First-principles data

DFT (LDA) run on TiNi4Al (space group F-43m, #216) finished: density of states within about 0.2 eV of the Fermi level = 0.889 states/eV per atom
DFT-PBE run on Na2PbGeS4 (space group C2/m, #12) finished: density of states within about 0.2 eV of the Fermi level = 0.212 states/eV per atom
DFT-PBE run on MoSiC2 (space group R3m), +2.4% biaxial strain in the (10-10) plane, other dimensions held finished: density of states within about 0.2 eV of the Fermi level = 0.409 states/eV per atom, mean Fermi velocity = 2.907 10⁵ m/s, energy relative to the unstrained cell = 19.98 meV/atom, mean in-plane stress, positive in tension = 10.87 GPa
DFT (LDA) run on Pd finished: density of states within about 0.2 eV of the Fermi level = 2.072 states/eV per atom, mean Fermi velocity = 3.008 10⁵ m/s, shear modulus (Hill average) = 57.90 GPa, Young's modulus (Hill average) = 160.5 GPa, elastic constant C11 = 276.6 GPa, elastic constant C12 = 214.2 GPa; vs experiment: shear modulus 43 GPa (polycrystal, 298 K, coarse-grained, ultrasonic), Young's modulus 121 GPa, C11 227.1 GPa (single crystal, 300 K), C12 176.1 GPa (0 K, adiabatic)